First-principles data

1. Cu23BeAl8 (Fm-3m): r2SCAN bulk modulus 151 GPa
2. Co4Ge (I4/m): a learned potential height above the crystal of the lowest other structure that a search finds, as a learned potential, and not DFT, relaxes both -50 meV per atom
3. Lu2Fe4GeSiC2 (Cm): PBEsol+DMFT at 600 K with a fixed double counting magnetic ions' share of the states at the poorer edge of the gap by DMFT, taken as 0 if there is no gap or a wide band sets it 0.00 %
4. ordered GeTe0.5S0.5 (Pmc21): r2SCAN+rVV10 formation energy -0.1 eV per atom
5. La2FeVO6 (P21/c): r2SCAN+U (remark: the magnetic order is undecided) largest atomic moment 3.93 μB, magnetisation 0.29 T
6. Bi2TeO6(131) surface (Cmce): r2SCAN ionization energy 6.8 eV
7. BaFe2(PO4)2 (P1): r2SCAN+U calculated least direct gap 3.09 eV; vs measured: BaFe2(PO4)2 (R-3): optical gap 1.5 eV (optical spectroscopy)
8. NdHfAl2 (P21/m): r2SCAN (remark: 4f moments left out) magnetic moment 0.0 μB per atom
9. MnCoIrSi (F-43m): r2SCAN bulk modulus 241 GPa
10. SrCr3Ga5 (P3m1): r2SCAN magnetic moment 0.0 μB per atom
11. TiV (Pm-3m): r2SCAN density 5.05 g/cm³, energy above competing phases -86 meV/atom, cohesive energy 4.78 eV/atom, states at Fermi level 0.62 per eV per atom
12. PbCdO2(OH)2 (P21/c): HSE06 calculated band gap 1.5 eV